Compound & Space group & observed & Functional & Formation energy [eV per atom] \\
\hline
Bi$_3$Sn$_3$W$_{23}$ & P4mm, No. 99 & - & r2SCAN+rVV10 & 0.08 \\
K2BaSiTe4 & I-42m & - & r2SCAN+rVV10 & -1.10 \\
Mg$_2$N$_3$Pa & C2/m, No. 12 & - & r2SCAN & -1.38 \\
C$_3$Hf$_2$Tl$_2$Zr$_2$ & P$\bar{3}$m1, No. 164 & - & r2SCAN & -0.75 \\
OsRaSc$_2$ & P4/nmm, No. 129 & - & r2SCAN & -0.22 \\
Ba$_4$O$_5$Zn & Imm2, No. 44 & - & r2SCAN & -2.50 \\
Cd$_3$Cs$_2$S$_4$ & C222, No. 21 & - & r2SCAN & -1.02 \\
RbSbSeTe & R3m, No. 160 & - & r2SCAN+rVV10 & -0.69 \\
Al$_3$Ga$_4$Ge$_3$N$_{13}$Zn$_3$ & C222$_1$, No. 20 & - & r2SCAN & -0.72 \\
AlBMgO$_4$ & I$\bar{4}$, No. 82 & - & r2SCAN & -2.96 \\
B$_2$LuMn & Pnma, No. 62 & - & r2SCAN & -0.54 \\
tricalcium tungstate & R$\bar{3}$, No. 148 & Ca3WO6 (P21/c): formation enthalpy = -2930 kJ/mol (298 K, thermochemical tables) & r2SCAN & -3.07 \\
As$_2$CdK$_4$ & R$\bar{3}$m, No. 166 & - & r2SCAN+rVV10 & -0.53 \\
Hf3PbC2Bi & P2/m & - & r2SCAN & -0.76 \\
cobalt orthoborate & Pnnm, No. 58 & - & r2SCAN+U & -1.93 \\
ordered Cd$_{0.25}$Zn$_{0.75}$Te & I$\bar{4}$2m, No. 121 & - & r2SCAN+rVV10 & -0.52 \\
Al$_2$BaGe$_2$N$_6$Sr & Pc, No. 7 & - & HSE06 & -0.87 \\
bismuthyl nitrate & Pcca, No. 54 & - & optB86b-vdW & -0.85 \\
HfNTi$_2$ & Cmmm, No. 65 & - & r2SCAN & -1.13 \\
ClFe$_2$Th$_2$ & P6$_3$/mmc, No. 194 & - & r2SCAN & -0.56 \\
Cu$_2$RaS$_4$Ti & Ama2, No. 40 & - & r2SCAN+rVV10 & -1.36 \\
orthorhombic ErO₃Pr & Pnma, #62 & - & r2SCAN & -3.76 \\
uranyl selenite & P2$_1$/m, No. 11 & formation enthalpy = -1522 kJ/mol, or -2.2535 eV/atom (298.15 K) & r2SCAN+D4 & -2.24 \\
gadolinia & P6$_3$mc, No. 186 & Gd2O3 (Ia-3): formation enthalpy = -3.78 eV/atom & r2SCAN & -3.62 \\